compound; symmetry; case; theory; remark; result; observed
Cu2HgSiS4; Pmn21, no. 31; iron substituting for mercury (FeHg), 1 in every 4 substituted; DFT-r2SCAN; -; "computed maximum gap around the Fermi energy 0.845 eV; computed HOMO-LUMO gap 0.845 eV"; -
Li3AlGa2O6; Cm; neutral O vacancy (site 3 of 4), 36-atom cell; GW (G0W0@HSE06); -; "computed maximum gap around the Fermi energy 4.127 eV; computed HOMO-LUMO gap 4.127 eV"; -
HfGe3Si2N8; C2/m, no. 12; neutral hafnium-on-silicon antisite (HfSi), simulation box of 28 atoms; M06-SX; -; "computed maximum gap around the Fermi energy 2.212 eV; computed HOMO-LUMO gap 2.212 eV"; -
8H-SiC; P63mc, no. 186; tin substituting for silicon (SnSi) (site 4 of 4), 12.5% Sn doping; DD-r2SCANH; -; "computed maximum gap around the Fermi energy 1.653 eV; computed HOMO-LUMO gap 1.653 eV"; undoped SiC (8H, P63mc): band gap = 2.86 eV (indirect, exciton gap)
In3Ga2Al3N8; Cmm2; neutral Al-on-Ga antisite (site 1 of 2), 32-atom cell; DD-PBE0; -; "computed maximum gap around the Fermi energy 2.262 eV; computed HOMO-LUMO gap 2.262 eV"; -
Ba2ScTaO6; P4/mmm, no. 123; neutral oxygen vacancy defect (VO) (next to 2 Ta), simulation box of 40 atoms; HISS; -; "computed maximum gap around the Fermi energy 3.087 eV; computed HOMO-LUMO gap 2.082 eV"; undoped Ba2ScTaO6 (Fm-3m): band gap = 4.66 eV (powder, diffuse reflectance)
Be2Zn5S4Se3; R3m; -; AK13; -; "computed maximum gap around the Fermi energy 3.439 eV; computed HOMO-LUMO gap 3.439 eV"; -
Mg4HfSnO8; F-43m, no. 216; bismuth substituting for tin (BiSn), 1 in every 4 substituted; DFT-r2SCAN; -; "computed maximum gap around the Fermi energy 1.614 eV; computed HOMO-LUMO gap 0.497 eV"; -
ScTl2BiSe4; P2/m, no. 10; -; TASK; -; "computed maximum gap around the Fermi energy 1.410 eV; computed HOMO-LUMO gap 1.410 eV"; -
perovskite LaInO3; -; rhenium substituting for indium (ReIn), 12.5% Re doping; WC; -; "computed maximum gap around the Fermi energy 2.322 eV; computed HOMO-LUMO gap 0.058 eV"; -
K2TeBr4I2; I4/m, no. 87; neutral potassium vacancy defect (VK), simulation box of 36 atoms; HLE16; doubtful: the moment doesn't fit the electron count, so bands are partly filled on this k-mesh; "computed maximum gap around the Fermi energy 2.071 eV; computed HOMO-LUMO gap 0.000 eV"; -
3R-GaSe; -; silver substituting for gallium (AgGa) (site 1 of 2), 1 in every 14 substituted; HSE06+D3(BJ); -; "computed maximum gap around the Fermi energy 0.877 eV; computed HOMO-LUMO gap 0.357 eV"; undoped GaSe (R3m): band gap = 2.0 eV
Cs2OsO2Cl4; I4/mmm, no. 139; sulfur substituting for chlorine (SCl), 25% S doping; optB88-vdW; doubtful; computed maximum gap around the Fermi energy 0.663 eV; -
hexagonal GdInO3; -; cadmium substituting for indium (CdIn), 1 in every 6 substituted; HISS; -; "computed maximum gap around the Fermi energy 3.017 eV; computed HOMO-LUMO gap 0.944 eV; total magnetic moment per cell 41 μ_B; largest local magnetic moment (spin contribution) 6.937 μ_B"; -
Cd5Zn5S8Se2; Cm, no. 8; neutral sulfur vacancy defect (VS) (site 4 of 8), simulation box of 40 atoms; DFT-PBEsol; -; "computed maximum gap around the Fermi energy 1.468 eV; computed HOMO-LUMO gap 1.468 eV"; -
Hf2SnGeO8; Cmm2; P substituting for O (site 4 of 4), 1 in 32; DFT-HSE06; -; "computed maximum gap around the Fermi energy 2.571 eV; computed HOMO-LUMO gap 2.571 eV; total magnetic moment per cell 1 μ_B; largest local magnetic moment (spin contribution) 0.491 μ_B"; -